Computed values

Zr6CoGa2 (P-62m)
functional: DFT (PBEsol)
cell volume per atom: 19 A^3/atom

bcc silver
functional: PW91
cell volume per atom: 18 A^3/atom
measured: Ag (Fm-3m): volume = 16.87 Å³/atom (diffraction)

B2CS (No. 160), +2.4% biaxial strain in the (11-20) plane
functional: DFT (PBEsol)
cell volume per atom: 9 A^3/atom

Al8P3As5 (No. 160), +2% biaxial strain in the (0001) plane
functional: PET-OMAD-S (machine-learned potential)
cell volume per atom: 23 A^3/atom